DFT results

- cubic NpPd3: DFT-r2SCAN volume per atom 17.6 Å³ per atom; vs lab value: volume 17.17 Å³/atom (diffraction)
- Nb3SiB (P4/mbm), random-alloy phase: DFT-r2SCAN volume per atom 14.3 Å³ per atom
- MgTi0.875Ge0.125O3 (R-3), random alloy: DFT-r2SCAN volume per atom 10.2 Å³ per atom
- Ni0.254Al0.746 (Fm-3m), random alloy: DFT-r2SCAN volume per atom 13.8 Å³ per atom
- NaCl-type InTe: r2SCAN+rVV10 volume per atom 29.6 Å³ per atom; vs lab value: volume 29.22 Å³/atom (diffraction)
- Mo3Se3Te (R-3), random-alloy phase: DFT-r2SCAN volume per atom 23.3 Å³ per atom
- Sc2SbTe (P63/mmc): r2SCAN+rVV10 volume per atom 25.2 Å³ per atom
- Cd(H2PO3)2·H2O (P-1): r2SCAN+rVV10 volume per atom 10.1 Å³ per atom; vs lab value: volume 10.47 Å³/atom (diffraction)
- CuAl0.75In0.25Se2 (I-42d), random-alloy phase: DFT-r2SCAN volume per atom 22.3 Å³ per atom
- Cu2ZnSiS4 (Pmn21): DFT-r2SCAN volume per atom 17.9 Å³ per atom; vs lab value: volume 18.26 Å³/atom (296 K, diffraction)
- B0.929Sb0.071N (P21/m), random-alloy phase: r2SCAN+rVV10 (remark: The cell didn't keep the structure that is given, since its atoms moved up to 1.6 Å from their sites, the atoms of one kind of site moved 0.34 Å together and it was strained by 21%, so its values are those of a distorted form) volume per atom 11.1 Å³ per atom
- CoMnTe2 (P-4m2): r2SCAN+rVV10 volume per atom 25.4 Å³ per atom
- Gd0.5Ho1.5Ti2O7 (Fd-3m), random-alloy phase: DFT-r2SCAN volume per atom 11.7 Å³ per atom
- Hf2Ni12P7 (P-6): DFT-r2SCAN volume per atom 11.7 Å³ per atom
- AlSb0.491P0.509 (F-43m), random-alloy phase: r2SCAN+rVV10 volume per atom 24.3 Å³ per atom
- A-site-ordered perovskite YCu3Mn4O12 (Im-3): DFT-r2SCAN volume per atom 9.5 Å³ per atom; vs lab value: volume 9.54 Å³/atom (diffraction)
- hexagonal WO3 (P6/mmm): DFT-r2SCAN volume per atom 14.9 Å³ per atom; vs lab value: volume 14.99 Å³/atom (diffraction)
- Hg0.257Mg0.743Te (F-43m), random-alloy phase: r2SCAN+rVV10 volume per atom 33.7 Å³ per atom
- Mn2TiO6 (C2/m): r2SCAN+U+rVV10 volume per atom 10.7 Å³ per atom
- WMo3Se8 (P-6m2): r2SCAN+rVV10 volume per atom 20.6 Å³ per atom
- bcc Ta: DFT-r2SCAN volume per atom 18.1 Å³ per atom; vs lab value: volume 18.01 Å³/atom (diffraction)
- Sc1.875Al0.125Te3 (Fddd), random-alloy phase: r2SCAN+rVV10 volume per atom 29.6 Å³ per atom
- Sr2V0.25Ti0.75O4 (I4/mmm), random-alloy phase: r2SCAN+U volume per atom 13.6 Å³ per atom
- ScNiPdSn (Fm-3m), random alloy: DFT-r2SCAN volume per atom 16.3 Å³ per atom